Calculated properties

orthorhombic SrRhAl4 (Pmma); r²SCAN; bulk modulus B: 66 GPa
orthorhombic SrCu2Zn5 (Immm); r²SCAN; real part of the dielectric constant at a wavelength of 633 nm: -21; absorptive part ε_2 of the complex permittivity for 633 nm light: 12
Ca2InMoO6 (C2/m); r²SCAN+U; bulk modulus B: 159 GPa
fluorite-type CuAl2 (Fm-3m); r²SCAN (remark: metallic, and in good metals electrons carry most of the heat); electronic contribution to the thermal conductivity at 300 K (Wiedemann–Franz law): 180 W/m·K; Pugh ratio (K/G): 1.73; longitudinal sound velocity: 6.79 km/s; S-wave velocity V_S: 3.88 km/s; Debye sound velocity v_D: 4.31 km/s; Θ_D: 512 K; minimum lattice thermal conductivity: 1.3 W/m·K; vs experiment: CuAl2 (I4/mcm): Debye temperature = 402 K (single crystal, from elastic constants, pulse-echo-overlap elastic constants at 4.2 K)
monoclinic GdCrVO6 (Cc); r²SCAN+U; DOS effective mass m_d* of the conduction band: 7.3 m0; effective density of states at the conduction band edge at 300 K: 4.9e+20 cm^-3; energy difference from the first conduction band to the next with the same spin: 0.00 eV; energy separation to the opposite-spin conduction band minimum: 0.85 eV; effective mass (holes): 8.5 m0; valence band DOS mass: 8.7 m0
tetragonal LaAu2AlGe (P4/nmm); r²SCAN; free-carrier plasma frequency: 4.78 eV; v_F,rms: 7.38 ×10⁵ m/s; ρ_0λ product: 17.2 ×10⁻¹⁶ Ω m²; smallest principal plasma frequency: 4.40 eV; ħω_p (max): 4.96 eV; resistivity scaling figure of merit ρλ for the best axis: 15.7 ×10⁻¹⁶ Ω m²
K3PuZr2Te6 (C2/m); r²SCAN+rVV10; density of states at the Fermi level: 0.34 per eV per atom
orthorhombic AuSe2 (Pma2); r²SCAN; worst-axis ρ_0λ: 448 ×10⁻¹⁶ Ω m²
x-C2S (P2_1/c); r²SCAN shifted to the HSE06 gap; static index of refraction (electronic only): 1.64; electronic contribution to the dielectric constant: 2.70; refractive index n (λ = 589 nm): 1.66; birefringence in the long-wavelength limit: 0.008; birefringence Δn at 589 nm: 0.008; Abbe's number: 60; vs experiment: Ca2SiO4 (β (larnite), P21/c): refractive index = 1.715 (at 589 nm); Ca2SiO4 (β, P21/c): size of the birefringence = 0.016
monoclinic KCdCoCl5 (C2/c); HSE; calculated minimum direct band gap: 4.59 eV
trigonal TlU(PO4)2 (P-3m1); r²SCAN+U; electron occupation of the 5f subshell per uranium atom: 2.5; barycentre of the filled part of the U 5f band referenced to the valence band edge E_v: -1.56 eV; electron occupation of the 3p subshell per phosphorus atom: 1.0; barycentre of the filled part of the P 3p band referenced to the valence band edge E_v: -4.85 eV; electron occupation of the 2p subshell per oxygen atom: 4.8; barycentre of the filled part of the O 2p band referenced to the valence band edge E_v: -2.71 eV
D019 WIr3 (P6_3/mmc); r²SCAN; imaginary part of the dielectric constant due to interband transitions at 0.5 eV: 45; imaginary part of the dielectric constant due to interband transitions at 0.75 eV: 45; imaginary part of the dielectric constant due to interband transitions at 1 eV: 38; imaginary part of the dielectric constant due to interband transitions at 1.25 eV: 33; imaginary part of the dielectric constant due to interband transitions at 1.5 eV: 29; imaginary part of the dielectric constant due to interband transitions at 2 eV: 29